r2SCAN meta-GGA run on Hf₁₆Al₂₄C₃₃ (P3m1), spin-restricted finished: volume = 12 Å³ per atom
r2SCAN+U run on Ba₈Ca₈Mo₇SeF₅₆ (P1) finished: formation energy = -3.6 eV per atom
HSE06 hybrid DFT run on monoclinic potassium tetrafluoroargentate(II) finished: theoretical band gap = 2.4 eV
r2SCAN0 run on Ca₇Mg₂₄InO₃₂ (Fmmm) (remark: the magnetic order is undecided) finished: net magnetic moment = 0.0 μB per atom
r2SCAN meta-GGA run on FeNi₂ (I4₁/amd) finished: largest atomic moment = 3.08 μB, magnetisation = 1.57 T, size of the spin polarisation at Fermi level = 71 %, lead of parallel spins over the best other order = 74 meV per magnetic atom [lab value: FeNi2 (alloy, Fm-3m): saturation moment per atom = 1.444 μB (2 K, SQUID)]
r2SCAN meta-GGA run on Sr24Ca7RhO32 (Pm) finished: formation energy = -2.9 eV per atom
r2SCAN, against HSE06's band edges run on monoclinic calcium gallate, Co_Ga finished: defect's donor level, below the conduction-band bottom = 3.03 eV, defect's acceptor level, above the valence-band top = 3.37 eV, defect's deepest level, from the nearer band edge = 1.85 eV
r2SCAN meta-GGA run on Cd2ZnTe3 (Cc) finished: electronic permittivity by r2SCAN = 7.65
r2SCAN meta-GGA run on sigma-phase Ta₁₁Al₄(301) finished: work function = 4.2 eV
r2SCAN+rVV10 run on LiGeSbTe₃ (Cm) finished: volume = 28 Å³ per atom
r2SCAN meta-GGA run on BaAg₂Au₃(310) (Cmcm) finished: surface energy = 0.7 J/m²
r2SCAN meta-GGA run on BaRu₂Ga₂B(001) (P4/mmm) (remark: on (001), with the saddle 0.18 eV below the gas) finished: barrier to splitting gaseous H2O in r2SCAN = 0.00 eV